Computed values

compound, symmetry, system, functional, remark, result, experiment
Sn3Mg4SiAs8, P3m1, -, PET-OMat-S (machine-learned potential), -, shear modulus (Hill average) 15.40 GPa; Young's modulus (Hill average) 41.24 GPa; elastic constant C11 67.02 GPa; elastic constant C12 41.49 GPa; elastic constant C13 23.98 GPa; elastic constant C33 72.80 GPa, -
CaAlVO5, P3121, -, PBE+U, -, net magnetic moment 0.0 μB per atom, -
Na2V2CrO7 (sodium vanadium chromium oxide), P-421m, -, r2SCAN meta-GGA, -, net magnetic moment 0.3 μB per atom, -
intermetallic Au2MgInSn, P-6m2, -, MACE-MPA-0 (machine-learned potential), -, shear modulus (Hill average) 16.16 GPa; Young's modulus (Hill average) 44.49 GPa; elastic constant C11 74.18 GPa; elastic constant C12 51.25 GPa; elastic constant C13 47.92 GPa; elastic constant C33 104.0 GPa, -
bcc niobium, -, -, DFT (PBE), -, volume 18 Å³ per atom, volume 18.56 Å³/atom (diffraction)
GaAl2Sb3 (gallium aluminum antimonide), Imm2, "ε = +2.25% along [010], all other strain components zero", DFT (PBEsol), -, lowest optical phonon at the zone centre (negative if imaginary) 59.07 cm⁻¹, -
orthorhombic indium monosulfide, -, -, r²SCAN0, -, calculated smallest direct gap 3.301 eV, "smallest direct gap 2.58 eV (orthorhombic, single crystal, 10 K, optical absorption)"
HfZr2GeO8, Cm, -, DFT (PBE), -, lattice constant a 11.21 Å; lattice constant b 3.962 Å; lattice constant c 7.835 Å; density 5.724 g/cm³; mean distance to the nearest neighbour 1.994 Å; β of the conventional cell 110.6 °, -
L12 InPt3, Pm-3m, -, DFT (PBEsol), -, formation energy -0.4 eV per atom, -
Bi2SeTe2, -, nanosheet, DFT (PBE), without LO-TO splitting, highest zone-center phonon frequency 151 cm⁻¹, -
Sc2O3, R-3c, on the lattice of In2O3, HSEsol, -, calculated smallest direct gap 5.795 eV, unstrained Sc2O3 (Ia-3): band gap 5.7 eV
ScPb2NbO6 (scandium lead niobium oxide), P4/mmm, -, r2SCAN meta-GGA, doubtful, hole mass (harmonic mean over directions) 0.499 m_e, -
PdNi6Cu2Sn3, P-3m1, -, DFT (PBEsol), -, lowest optical phonon at the zone centre (negative if imaginary) 50.55 cm⁻¹, -
YSc2InN4 (yttrium scandium indium nitride), I-4m2, "ε = -3% along [001], all other strain components zero", DFT (PBE), -, calculated smallest direct gap 0.635 eV, -
intermetallic MnWCoNi, Fmmm, (001)-plane biaxial strain: -1.5%, r2SCAN meta-GGA, -, "density of states at the Fermi level 1.154 states/eV per atom; energy relative to the unstrained cell 10.61 meV/atom; mean in-plane stress, positive in tension -9.614 GPa", -
Cd7MgSe3Te5, Cm, -, DFT (PBE), -, formation energy -0.6 eV per atom, -
SnSi5 (tin silicide), P3m1, -, r2SCAN meta-GGA, doubtful: the gap is so narrow that the bands may be inverted, hole mass (harmonic mean over directions) 0.193 m_e, -
Al2InNP2, I-4m2, -, PET-OMat-S (machine-learned potential), -, elastic constant C44 51.85 GPa, -
TiMoSi2, Pmmm, -, PW91, -, formation energy -0.3 eV per atom, -
δ-niobium nitride, -, in the ZrN lattice, PW91, -, density of states within about 0.2 eV of the Fermi level 0.564 states/eV per atom; mean Fermi velocity 7.211 10⁵ m/s, -
intermetallic KPb2, Fd-3m, -, DFT (PBEsol), doubtful, density of states within about 0.2 eV of the Fermi level 0.825 states/eV per atom, -
Sr2InPO6, Fm-3m, -, DFT (PBEsol), -, density 6.066 g/cm³; mean distance to the nearest neighbour 1.971 Å; lattice constant a 7.700 Å; mean distance from the P site to its 6 nearest neighbours 1.734 Å, -
3C-SiC, F-43m, +1% uniaxial strain along [110], DFT (PBEsol), -, volume 10 Å³ per atom, unstrained SiC (F-43m): volume 10.35 Å³/atom (diffraction)
GeBi4Te7, P-3m1, -, vdW-DF-cx, -, volume 33 Å³ per atom, -
CdSnO2 (cadmium tin oxide), Imma, -, r²SCAN+rVV10, doubtful, mean electron effective mass 0.80 electron masses, -
W, P63/mmc, -, AM05, -, density of states within about 0.2 eV of the Fermi level 0.983 states/eV per atom, -
AgBiCl4 (silver bismuth chloride), -, nanosheet, HSE06@PBE, -, ionization potential 7.4 eV, -
B3P2As, I-4m2, -0.5% [100] uniaxial strain, DFT (PBEsol), doubtful, mean electron effective mass 0.32 electron masses, -
TaMoN2 (tantalum molybdenum nitride), P-6m2, -, r2SCAN meta-GGA, -, density of states within about 0.2 eV of the Fermi level 0.466 states/eV per atom; mean Fermi velocity 4.602 10⁵ m/s, -
Pt2Ge3 (platinum germanide), P-3m1, in the Ni2Ge3 lattice, r2SCAN meta-GGA, -, density of states within about 0.2 eV of the Fermi level 0.410 states/eV per atom, -
cubic cesium manganese fluoride, Pm-3m, -, DFT (PBEsol), -, density 5.169 g/cm³; mean distance to the nearest neighbour 2.320 Å; lattice constant a 4.285 Å; mean distance from the Cs site to its 12 nearest neighbours 3.030 Å, "a = 4.331 Å (cubic perovskite, metastable high-pressure phase)"
hexagonal close-packed titanium, -, -, DFT (PBE), without LO-TO splitting, highest zone-center phonon frequency 176 cm⁻¹, -